First-principles data

| crystal | symmetry | case | observed | method | volume [Å³/atom] |
|---|---|---|---|---|---|
| GaAlN2 | P3m1, No. 156 | - | - | DFT (PBE) | 11.4 |
| GaPO4 | C2221 | +0.8% uniaxial strain along [010] | unstrained GaPO4 (C2221): volume 13.89 Å³/atom (diffraction) | SevenNet-0 (machine-learned potential) | 15.2 |
| ScHf2Nb | Pmm2, No. 25 | biaxially strained by +1.5% in the (001) plane | - | DFT (PBE) | 21.9 |
| HfNbCN | C2 | - | - | r2SCAN+D3(BJ) | 11.4 |